formula  space group  case  functional  result  experiment
HoPt  Pnma, orthorhombic  -  DFT-r2SCAN  energy of formation -1.43 eV per atom  formation enthalpy -243.5 kJ/mol (298 K, high temperature calorimetry)
InNbS2  P-6m2, hexagonal  -  r²SCAN+rVV10  ratio of the second-greatest to the greatest of the three principal plasma energies 1; share of sunlight that a flat surface absorbs 56 %; transmittance of daylight through a film 200 nm thick 0.00 %; plasmonic quality −ε1/ε2 at 555 nm 0.00; reflectance at 555 nm 43 %; contrast of the reflectance between polarisations at 555 nm 15 points  -
AgMgInSe3  C2221  temperature: 300  Boltzmann equation in r²SCAN  mean lattice thermal conductivity in r2SCAN at 300 K 1.1 W/(m K); lattice thermal conductivity in its worst direction at 300 K by the Boltzmann equation in r2SCAN 0.89 W/(m K); ratio of the best direction's lattice thermal conductivity to the worst's at 300 K by the Boltzmann equation in r2SCAN 1.59; mean width of the phonons, as a share of their frequency, at 300 K by the Boltzmann equation in r2SCAN 3.31 %; share of the lattice thermal conductivity that is tunnelling between modes at 300 K by the Boltzmann equation in r2SCAN 9.60 %  -
ordered CdSe0.5S0.5  P3m1, trigonal  -  TASK  computed excess of the least direct gap over the band gap in TASK 0.00 eV  -
Cu2ZnSiTeSe3  Cm, monoclinic  -  DFT-r2SCAN  lattice thermal conductivity along a at 300 K by the Boltzmann equation in r2SCAN 5.72 W/(m K); lattice thermal conductivity along b at 300 K by the Boltzmann equation in r2SCAN 5.02 W/(m K); lattice thermal conductivity along c at 300 K by the Boltzmann equation in r2SCAN 5.41 W/(m K); free path beyond which half of the heat is carried at 300 K by the Boltzmann equation in r2SCAN 136.7 nm; mean lattice thermal conductivity with one isotope of each element at 300 K by the Boltzmann equation in r2SCAN 5.37 W/(m K); share of the heat-carrying phonons' scattering that is by four-phonon collisions at 300 K by the Boltzmann equation in r2SCAN 11.7 %  -
iron(II) orthogermanate  Fd-3m, cubic  -  DFT-r2SCAN  volume 10.5 Å³ per atom  volume 10.63 Å³/atom (diffraction)
Gd2Ni2O5  Cc, monoclinic  -  r²SCAN+U  net moment 0.00 μB per atom  -
caesium tribromide  Pnma, orthorhombic  -  r²SCAN, averaged at 300 K, over all directions  mean hole mass 3.53 mₑ  -